compound, symmetry, system, theory, remark, result, experiment
Ta2NbGe6, C222, -, PET-MAD-S 1.6 (machine-learned potential), -, mean atomic volume 16.0 Å^3/atom, -
AlTaO4, I4_1md, -, PBEsol, -, static dielectric constant ε0 29.8, -
Zn3Si2GeN6, P31m, "Ga_Si center, substituted fraction x = 1/6", PBE+D3, -, calculated highest occupied to lowest unoccupied eigenvalue gap 0.000 eV, -
InAlS3, P6_3/mmc, -, PET-OMAD-S (machine-learned potential), -, ΔEf -0.77 eV atom⁻¹, -
TiPdSi2(010) surface, Pmc2_1, 4.8 Å slab, optB88-vdW, -, ionization energy 4.81 eV, -
Ga2AlP2As(11-20) surface, P3m1, 5.9 Å slab, r²SCAN+D3(BJ)-ATM, -, ionization energy 5.64 eV, -
SiC7, P-43m, -, GFN1-xTB (tight binding), -, mean atomic volume 7.0 Å^3/atom, -
ScGaN2, P3m1, -, PBE, -, calculated smallest valence-to-conduction band gap at the same k-point 2.212 eV, -
ScGe2SbTe5, P3m1, "In_Ge center (site 2 of 2), substituted fraction x = 1/8", rVV10, -, a-axis length 4.292 angstrom; c-axis length 17.36 angstrom; ⟨d⟩ from the doped site to its 6 NNs 3.140 angstrom; change in cell volume per atom 0.773 %, -
HfWN2, P-6m2, -, PET-OMat-S (machine-learned potential), -, bulk modulus B0 306 GPa, -
ZnSiPAs, R3m, -, PET-OMat-S (machine-learned potential), -, min. optical phonon freq. at Γ (imag. as negative) 76.01 cm^-1, -
In2GaSb3, P3m1, "Si_In center (site 1 of 2), substituted fraction x = 1/8", PBEsol, doubtful, average DOS within approximately ±0.4 eV of the Fermi level 0.140 states/eV per atom, -
In5AlSb6, Pmm2, "neutral Al_In center (site 2 of 3), 24-atom supercell, referenced to the pure elements", PBE+D3, doubtful: it includes the strain energy of another functional's geometry, defect formation enthalpy ΔHf -0.14 eV, -
LiGe, I41/amd, -, PET-OMat-S (machine-learned potential), -, ΔEf -0.28 eV atom⁻¹, -
θ-CuGa2, -, "Al_Ga center, doped with 12.5% aluminum", PBEsol, -, average DOS within approximately ±0.4 eV of the Fermi level 0.259 states/eV per atom, -
hcp Li, P6_3/mmc, -, PW91, -, mean atomic volume 20.4 Å^3/atom, "volume = 21.34 Å³/atom (78 K, diffraction)"
TiCrSb2(10-10) surface, P-3m1, 3.5 Å slab, PBEsol, doubtful, nearest-neighbor distance averaged over all atoms 2.670 angstrom; slab thickness between the outermost nuclei 2.108 angstrom; minimum distance between any two atoms 2.648 angstrom, -
Al3InSb3As, R3m, -, PBEsol, -, bulk modulus B0 54 GPa, -
ordered Sn0.5Si0.25Ge0.25, P-4m2, -, PBE, doubtful: it includes the strain energy of another functional's geometry, ΔE_mix vs. P-4m2 SiGe3 and P-4m2 Sn3Si 10.77 meV per atom, -
SiO2, C2/c, -, HSE06@PBE, -, calculated largest eigenvalue gap in the neighborhood of the Fermi level 7.489 eV; calculated highest occupied to lowest unoccupied eigenvalue gap 7.489 eV, SiO2 (phase not stated): band gap = 9.0 eV (300 K)
CoPtNi2Si4, P2_1/m, "Zn_Si center (next to 2 Co, 3 Ni, 1 Pt and 2 Si), doped with 6.25% zinc", PBEsol, -, a-axis length 7.851 angstrom; cell parameter along the b axis 3.276 angstrom; c-axis length 7.874 angstrom; ⟨d⟩ from the doped site to its 8 NNs 2.561 angstrom; change in cell volume per atom 0.264 %, -
NaH, Fm-3m, "(110) surface, 10.2 Å film", HSE06, -, electron affinity (EA) 1.03 eV, -
CdZn2O3, Imm2, "(010) surface, 20.0 Å film", PBEsol, -, calculated smallest valence-to-conduction band gap at the same k-point 0.455 eV, -
LaScSi2O7, C2, -, r²SCAN, -, a-axis length 6.942 angstrom; cell parameter along the b axis 8.808 angstrom; c-axis length 4.676 angstrom; conventional unit cell angle β 100.3 deg, -
Sr2N, R-3m, "(11-20) surface, 5.8 Å film", PBE, -, nearest-neighbor distance averaged over all atoms 2.389 angstrom; slab thickness between the outermost nuclei 3.869 angstrom; minimum distance between any two atoms 2.327 angstrom, -
ordered Si0.5Ge0.5(100) surface, Pnma, "film thickness: 13.1 Å, termination: H", PBE, -, electron affinity (EA) 3.87 eV, -
BaZrO3, I4/mcm, "N_O center (6-fold site), doped with 16.7% nitrogen", r²SCAN, doubtful, largest single-site spin moment (m_max) 0.586 μB, -
Y3ScCu4, Im-3m, -, PBE, -, average DOS within approximately ±0.4 eV of the Fermi level 0.762 states/eV per atom; Voigt–Reuss–Hill shear modulus 34.70 GPa; polycrystalline Young's modulus (Hill) 89.95 GPa; highest phonon frequency at q = 0 for the cell used in the calculation 168.1 cm^-1; ΔE_mix vs. Pm-3m YCu and Pm-3m ScCu 21.09 meV per atom, -
Pb3Si2GeC6, P31m, -, r²SCAN, -, mh* (harmonic average over directions) 0.274 m₀; Voigt–Reuss–Hill shear modulus 98.71 GPa; polycrystalline Young's modulus (Hill) 240.3 GPa; highest phonon frequency at q = 0 for the cell used in the calculation 794.9 cm^-1; ΔE_mix vs. P3m1 PbSiC2 and P3m1 PbGeC2 -5.621 meV per atom, -
TiIrSi2, Pmc21, "neutral Ir vacancy, 32-atom cell", r²SCAN, -, average outward displacement of the defect's nearest neighbors -0.151 angstrom; largest displacement of a host atom 1.031 angstrom, -
MnFe6, C2/m, "(100) surface, 4.4 Å film", r²SCAN, -, electron work function 4.24 eV, -
Sc2GaAl3N6, Cm, "neutral V_Sc center (site 1 of 2), calculated in a cell of 36 atoms", PBEsol, -, average outward displacement of the defect's nearest neighbors 0.039 angstrom; largest displacement of a host atom 0.208 angstrom, -